Calculated properties

* Pt3SeS5 (space group P3m1), (0001) in-plane biaxial strain of +1.5%: DFT-LDA (remark: doubtful) density of states within about 0.2 eV of the Fermi level 0.111 states/eV per atom
* Mn2CoNi2 (space group I4mm): DFT (PBEsol) (remark: doubtful) volume 10.3 Å³ per atom
* Ge2InSb3Se8 (space group C222): DFT (PBEsol) formation energy -0.20 eV per atom
* Hf3C2N (space group C2/m): r2SCAN meta-GGA volume 12.1 Å³ per atom
* LiCuIBr (space group R3m): PET-MAD-S 1.6 (machine-learned potential) lowest optical phonon at the zone centre (negative if imaginary) 31.98 cm⁻¹
* δ-MoN (space group P63mc), +3.6% uniaxial strain along [0001], other dimensions held: DFT (PBEsol) density of states within about 0.4 eV of the Fermi level 0.443 states/eV per atom, energy relative to the unstrained cell 29.02 meV/atom, uniaxial stress, positive in tension 25.82 GPa
* AlCu (space group Pmmn), +3.6% biaxial strain in the (010) plane: DFT (PBE) lowest optical phonon at the zone centre (negative if imaginary) 125.6 cm⁻¹
* Pb2GeSiO8 (space group P3): DFT (PBEsol) density 4.306 g/cm³, mean distance to the nearest neighbour 1.745 Å, lattice constant a 5.414 Å, lattice constant c 9.771 Å, mean distance from the Pb site to its 4 nearest neighbours 2.047 Å
* ZrI4 (space group P2/c): rev-vdW-DF2 formation energy -1.28 eV per atom [lab value: ZrI4 (phase not stated): formation enthalpy -481.6 kJ/mol (298 K)]
* KCuNbN2 (space group P-4m2): SevenNet-0 (machine-learned potential) formation energy -0.29 eV per atom
* Fe2Co2PtNi (space group P4/mmm): TPSS density of states within about 0.2 eV of the Fermi level 0.809 states/eV per atom, spin polarisation near the Fermi level -63.83 %, largest spin moment on one atom 2.795 μB
* SrAl2ZrO6 (space group P4/mmm), at a pressure of 6 GPa: DFT (PBE) hole mass (harmonic mean over directions) 0.784 m_e
* K2BiSbTe4 (space group C2/m): DFT-LDA calculated band gap 0.79 eV
* BaCdBiF (space group P4/nmm): DFT (PBE) (remark: doubtful: the gap is so narrow that the bands may be inverted) mean electron effective mass 0.17 electron masses
* w-BN, (0001) in-plane biaxial strain of -3%: DFT (PBEsol) volume 5.6 Å³ per atom [lab value: unstrained BN (F-43m): volume 5.91 Å³/atom (diffraction)]
* β-tin Si (space group I41/amd), +1.2% uniaxial strain along [110]: PET-OMAD-S (machine-learned potential) volume 15.1 Å³ per atom [lab value: unstrained Si (Fd-3m): volume 20.02 Å³/atom (298 K, diffraction)]